How well do first-principles methods describe LaCoSi (P4/nmm)?

Lattice constant c
- calculated, DFT (PBE): 7.363 Å
- calculated, DFT (PBEsol): 7.167 Å
- measured: 7.169 Å (polycrystal, X-ray diffraction)
- measured: 7.18 Å (PbFCl type)
- measured: 7.194 Å

Lattice constant a
- calculated, DFT (PBE): 4.045 Å
- calculated, DFT (PBEsol): 3.994 Å
- measured: 4.069 Å (PbFCl type)
- measured: 4.064 Å (polycrystal, X-ray diffraction)
- measured: 4.083 Å